gamma-stannous fluoride [P4$_1$2$_1$2, tetragonal] by DFT-PBEsol -> atomic volume 17.4 Å^3/atom; vs experiment: SnF2 (P212121): volume 18.11 Å³/atom (diffraction)
rutile MoO2 [P42/mnm] by PBEsol+U -> atomic volume 11.0 Å^3/atom; vs experiment: volume 11.02 Å³/atom (diffraction)
zinc-blende boron phosphide, biaxial ε$_∥$ = +1.6%, (001) plane by DFT-PBE -> atomic volume 12.0 Å^3/atom; vs experiment: unstrained BP (F-43m): volume 11.77 Å³/atom (diffraction)
Ga$_7$P$_2$As$_5$ [R3m, rhombohedral] by SevenNet-l3i5 (machine-learned potential) -> atomic volume 22.8 Å^3/atom
MgZn$_2$O$_3$ [C2, monoclinic] by SevenNet-l3i5 (machine-learned potential) -> atomic volume 12.3 Å^3/atom
MoAg [Cmme] by DFT-PBEsol -> atomic volume 16.0 Å^3/atom
magnesium germanium phosphide [I$\bar{4}$2d, tetragonal] by SevenNet-l3i5 (machine-learned potential) -> atomic volume 22.6 Å^3/atom
RbCd2AsSe [I-4m2] by DFT-r2SCAN -> atomic volume 33.8 Å^3/atom
InAlN$_2$ [P3m1, trigonal] by vdW-DF-C09 -> atomic volume 13.2 Å^3/atom
Si$_5$C$_3$Ge$_2$ [I$\bar{4}$m2, tetragonal], +2.4% axial strain in the [001] direction by PET-MAD-S 1.6 (machine-learned potential) -> atomic volume 13.9 Å^3/atom
Ti$_3$NbCo$_8$ [P$\bar{4}$m2, tetragonal], -2% axial strain in the [110] direction by DFT-PBEsol -> atomic volume 11.7 Å^3/atom
Mg$_3$ZnO$_4$ [P4/mmm, tetragonal], -4.5% axial strain in the [001] direction by rigid-ion Morse (force field) -> atomic volume 9.2 Å^3/atom
CeMg2Si2-type BaPd$_2$As$_2$ by DFT-PBE -> atomic volume 22.5 Å^3/atom
calcite-type SrCO3 [R-3c], +1.5% uniaxial strain along [1-100] by SevenNet-l3i5+D3(BJ) (machine-learned potential) -> atomic volume 14.6 Å^3/atom; vs experiment: unstrained SrCO3 (Pnma): volume 12.84 Å³/atom (diffraction)
ZrFe$_6$Ge$_6$ [P6/mmm, hexagonal], in the ferromagnetic phase by DFT-r2SCAN (remark: doubtful) -> atomic volume 14.0 Å^3/atom; vs experiment: ZrFe6Ge6 (P6/mmm): volume 13.59 Å³/atom (diffraction)
ScCa$_2$TaO$_6$ [Pmm2, orthorhombic] by MACE-MPA-0 (machine-learned potential) -> atomic volume 13.6 Å^3/atom